Calculated properties

RhSbSe in Pca21, pH: 7, window: potential
functional: a Pourbaix diagram (r2SCAN+D4, with tabulated energies of ions and oxides)
max. ΔG_pbx (pH 7, −0.7 to 0 V): 0.35 eV/atom
maximum percentage of non-O, non-H atoms lost to dissolution or gas evolution at pH 7 from −0.7 to 0 V: 33 %
V(O-containing solid products)/V(parent) at maximum ΔG_pbx over −0.7 to 0 V, pH 7: 0.0
lower potential limit of aqueous stability at pH 7: -0.17 V
upper edge of the electrochemical stability window in pH 7 aqueous electrolyte: 0.52 V